We ran HSE06@PBE on W2SeTe3 in P3m1 (-0.8% biaxial strain in the (0001) plane) and found that its computed min. direct gap is 1.595 eV.
We ran r²SCAN+rVV10 on GeSi$_2$O$_6$ in No. 21 (under 3 GPa) and found that its computed min. direct gap is 5.138 eV.
We ran GW (G₀W₀@PBEsol) on ordered In₀.₅Ga₀.₅AlSe₃ in R3, No. 146 (+2% uniaxial strain along [11-20], other dimensions held) (remark: doubtful: the step to a band edge, which was taken from another method's bands, may not hold here) and found that its computed min. direct gap is 0.804 eV.
When InAl$_2$P$_3$ in No. 156 (under 4 GPa) is calculated with GW (G₀W₀@LDA), the computed min. direct gap is 2.628 eV.
We ran mBJ on MgZnTe2 in Cmmm and found that its computed min. direct gap is 2.601 eV.
When Cu$_2$InAlSe$_4$ in No. 82 is calculated with HSE06+D3(BJ), the computed min. direct gap is 1.466 eV.
We ran hybrid DFT (HSE06) on Mn2SnTiO6 in R3 and found that its computed min. direct gap is 2.915 eV and its maximum atom-resolved spin moment is 4.572 μB.
When Li$_2$CdGeO$_4$ in No. 12 (cell parameters taken from Li$_2$ZnGeO$_4$) is calculated with HSE06@PBE, the computed min. direct gap is 4.089 eV.
When SnGeSTe in No. 8 (-3% uniaxial strain parallel to [010]) is calculated with mBJ, the computed min. direct gap is 0.667 eV.
When Ga$_2$AlAs$_3$ in No. 119 is calculated with GW (G₀W₀@PBE), the computed min. direct gap is 1.712 eV.
When MgSnN$_2$ in No. 156 ((0001) in-plane biaxial strain of -1%) is calculated with HSE03, the computed min. direct gap is 0.510 eV. As measured, unstrained MgSnN2 (alloy, Fm-3m) has a band gap of 2.3 eV.
We ran HSE03 on Ge$_3$N$_2$P$_2$ in No. 11 and found that its computed min. direct gap is 1.452 eV.
We ran HSE06@PBE on wurtzite GaP in No. 186 (+3% equibiaxial strain in (0001), other strain components zero) and found that its computed min. direct gap is 1.557 eV. Experiment gives GaP (wurtzite, P63mc) a band gap of 2.13 eV (nanostructure, 4 K).
We ran HSE06@PBE on SnGe3Si2N8 in Imm2 and found that its computed min. direct gap is 3.524 eV.
When cristobalite-type BPO$_4$ in No. 82 ((001) in-plane biaxial strain of +2.25%) is calculated with AM05, the computed min. direct gap is 7.390 eV.
When rock-salt LiH (-3% uniaxial strain parallel to [110]) is calculated with DFT (r2SCAN), the computed min. direct gap is 3.534 eV.
We ran DFT (PBEsol) on CdZnSe2 in R3m (on the lattice of CdZnS2) and found that its computed min. direct gap is 0.951 eV. When unstrained CdZnSe2 (alloy, F-43m) is measured, the band gap is 2.1 eV (experimental value quoted from Adachi's 2009 compilation).
We ran r²SCAN+rVV10 on LiYPCl in R3m (+2.25% biaxial strain in the (0001) plane) and found that its computed min. direct gap is 2.757 eV.
When SiO2 in P6222 (+1.5% biaxial strain in the (0001) plane) is calculated with GW (G₀W₀@PBE), the computed min. direct gap is 8.908 eV. When unstrained SiO2 (P42/mnm) is measured, the optical gap is 8.75 eV (single crystal, 290 K, optical absorption threshold).
When YTaO$_4$ in No. 115 is calculated with DFT (PBE), the computed min. direct gap is 2.915 eV. When YTaO4 (C2/c) is measured, the band gap is 5.0 eV (transmittance).
When MgSnO$_3$ in No. 140 is calculated with HSE06@PBE, the computed min. direct gap is 3.192 eV.
When Ga$_2$CS in No. 160 is calculated with hybrid DFT (HSE06), the computed min. direct gap is 2.275 eV.
When LiAsF$_6$ in No. 148 is calculated with HSE06@PBE, the computed min. direct gap is 7.440 eV.
We ran r²SCAN+D4 on Bi2S3 in R-3m (-1.5% biaxial strain in the (0001) plane) and found that its computed min. direct gap is 1.146 eV. Experimentally, Bi2S3 (Pnma) has a smallest direct gap of 1.7 eV (electrodeposited film).